Computed values

B4CoFe3 (space group Pm), ε_[010] = -1.2%, uniaxial by GGA-PBEsol -> density of states within about 0.2 eV of the Fermi energy 0.689 states/eV per atom, spin polarization near EF -73.05 %, highest spin moment of any atom 1.217 Bohr magnetons, energy difference ΔE with respect to the unstrained lattice 0.883 meV atom⁻¹, tension-positive uniaxial stress -3.366 GPa
AgTe (space group F-43m) by MS2 -> density of states within about 0.2 eV of the Fermi energy 0.788 states/eV per atom, ⟨vF⟩ 6.153 10⁵ m/s
NiSi2W (space group P4/mmm) by GGA-PBEsol -> density of states within about 0.2 eV of the Fermi energy 0.461 states/eV per atom, ⟨vF⟩ 4.835 10⁵ m/s
N2NbTi (space group P-6m2) by optB88-vdW -> density of states within about 0.2 eV of the Fermi energy 0.517 states/eV per atom, ⟨vF⟩ 2.238 10⁵ m/s, spin polarization near EF -12.97 %, highest spin moment of any atom 0.483 Bohr magnetons
rock-salt hafnium nitride (space group Fm-3m) by GGA-PBE -> density of states within about 0.2 eV of the Fermi energy 0.314 states/eV per atom, ⟨vF⟩ 10.65 10⁵ m/s, Hill shear modulus 155.0 GPa, Hill-averaged Young's modulus 390.8 GPa, single-crystal elastic constant C11 593.0 GPa, single-crystal elastic constant C12 112.0 GPa [measured: shear modulus = 202 GPa (cubic), Young's modulus = 464 GPa (NaCl type), C11 = 679 GPa (295 K, neutron scattering), C12 = 119 GPa (295 K, neutron scattering)]
C2GaMn6Sn (space group P4/mmm) by DFT-LDA -> density of states within about 0.2 eV of the Fermi energy 0.788 states/eV per atom, spin polarization near EF -37.82 %, highest spin moment of any atom 1.135 Bohr magnetons
GeSeTh (space group I4/mmm), ε_[100] = -2.4%, uniaxial by GGA-PBEsol -> density of states within about 0.2 eV of the Fermi energy 0.190 states/eV per atom, energy difference ΔE with respect to the unstrained lattice 5.325 meV atom⁻¹, tension-positive uniaxial stress -3.119 GPa
Fe2Pt3Ni3 (space group P4mm) by LAK -> density of states within about 0.2 eV of the Fermi energy 0.555 states/eV per atom, spin polarization near EF -48.12 %, highest spin moment of any atom 3.444 Bohr magnetons
LaCuGa3 (space group I-4m2) by DFT-LDA -> density of states within about 0.2 eV of the Fermi energy 0.274 states/eV per atom
MoN2O2Y2 (space group P-6m2), under an applied pressure of 2.5 GPa by PBE+U -> density of states within about 0.2 eV of the Fermi energy 0.232 states/eV per atom, highest spin moment of any atom 0.453 Bohr magnetons
CoFe (space group Pm-3m), using the FePd cell parameters by GGA-PBE (remark: doubtful) -> density of states within about 0.2 eV of the Fermi energy 0.562 states/eV per atom, spin polarization near EF -43.66 %
HfN2Nb (space group P4/mmm) by rSCAN -> density of states within about 0.2 eV of the Fermi energy 0.427 states/eV per atom, ⟨vF⟩ 8.354 10⁵ m/s
CuFGeP (space group P4/mmm), using the SnCuPF cell parameters by GGA-PBE -> density of states within about 0.2 eV of the Fermi energy 0.247 states/eV per atom, ⟨vF⟩ 8.931 10⁵ m/s, Hill shear modulus 23.11 GPa, Hill-averaged Young's modulus 55.97 GPa, single-crystal elastic constant C11 43.06 GPa, single-crystal elastic constant C12 -2.65 GPa
FeS4Ti2 (space group C2/m), (001) in-plane biaxial strain of +2% by DFT-LDA (remark: doubtful: the average over energy may be far from the value at the Fermi level itself, and can even change the other way) -> density of states within about 0.2 eV of the Fermi energy 0.534 states/eV per atom
Al2In2N3Sb (space group P3m1), under an applied pressure of 0.5 GPa by DFT-LDA -> density of states within about 0.2 eV of the Fermi energy 0.151 states/eV per atom
FeGe4Mn (space group I422), (100) in-plane biaxial strain of -2% by GGA-PBE -> density of states within about 0.2 eV of the Fermi energy 0.486 states/eV per atom, spin polarization near EF -24.71 %, highest spin moment of any atom 1.514 Bohr magnetons
rock-salt titanium nitride, (110)-plane biaxial strain: +3%, cell clamped out of plane by GGA-PBEsol -> density of states within about 0.2 eV of the Fermi energy 0.424 states/eV per atom, ⟨vF⟩ 6.977 10⁵ m/s
WC-type niobium nitride (space group P-6m2) by LDA+SOC -> density of states within about 0.2 eV of the Fermi energy 0.123 states/eV per atom
Mo3Si2Zr3 (space group R32), (0001) in-plane biaxial strain of +2% by GGA-PBEsol -> density of states within about 0.2 eV of the Fermi energy 1.015 states/eV per atom, energy difference ΔE with respect to the unstrained lattice 10.74 meV atom⁻¹, half-trace of the in-plane stress tensor (compression negative) 5.274 GPa
Co3Ge2PtSi2 (space group Pm) by WC -> density of states within about 0.2 eV of the Fermi energy 0.406 states/eV per atom
Se5TaV (space group I4mm) by vdW-DF-cx -> density of states within about 0.2 eV of the Fermi energy 0.627 states/eV per atom, spin polarization near EF 12.91 %
Ge2Si4W3 (space group Cm), (001) in-plane biaxial strain of +1.5% by r2SCAN meta-GGA -> density of states within about 0.2 eV of the Fermi energy 0.111 states/eV per atom, energy difference ΔE with respect to the unstrained lattice 9.520 meV atom⁻¹, half-trace of the in-plane stress tensor (compression negative) 7.179 GPa
Ag6InSn (space group Pmm2), (100) in-plane biaxial strain of +1% by GGA-PBEsol -> density of states within about 0.2 eV of the Fermi energy 0.305 states/eV per atom
ordered In0.75Ga0.25P (space group Pmmm) by PBE+D3(BJ) -> density of states within about 0.2 eV of the Fermi energy 0.358 states/eV per atom
CGeSi2 (space group P3m1) by r2SCAN+D3(BJ) -> density of states within about 0.2 eV of the Fermi energy 0.181 states/eV per atom
GeIr (space group Pnma), (001) in-plane biaxial strain of -1% by GGA-PBEsol -> density of states within about 0.2 eV of the Fermi energy 0.558 states/eV per atom, energy difference ΔE with respect to the unstrained lattice 3.127 meV atom⁻¹, half-trace of the in-plane stress tensor (compression negative) -2.889 GPa
Ag2Na (space group Fd-3m) by WC -> density of states within about 0.2 eV of the Fermi energy 0.278 states/eV per atom
Pt2Bi2Te5 (space group P-3m1) by DFT-LDA -> density of states within about 0.2 eV of the Fermi energy 0.520 states/eV per atom
NiAsTe (space group Immm) by LAK -> density of states within about 0.2 eV of the Fermi energy 0.549 states/eV per atom
AlAsGaN (space group P3m1), (0001) in-plane biaxial strain of -2.4% by GGA-PBEsol -> density of states within about 0.2 eV of the Fermi energy 0.166 states/eV per atom, energy difference ΔE with respect to the unstrained lattice 12.38 meV atom⁻¹, half-trace of the in-plane stress tensor (compression negative) -4.878 GPa
CoHfW (space group Fmmm) by GGA-PBE -> density of states within about 0.2 eV of the Fermi energy 0.806 states/eV per atom
cubic scandium nitride by GGA-PBEsol -> density of states within about 0.2 eV of the Fermi energy 0.029 states/eV per atom, Hill shear modulus 169.3 GPa, Hill-averaged Young's modulus 402.7 GPa, single-crystal elastic constant C11 437.6 GPa, single-crystal elastic constant C12 105.0 GPa, single-crystal elastic constant C44 171.4 GPa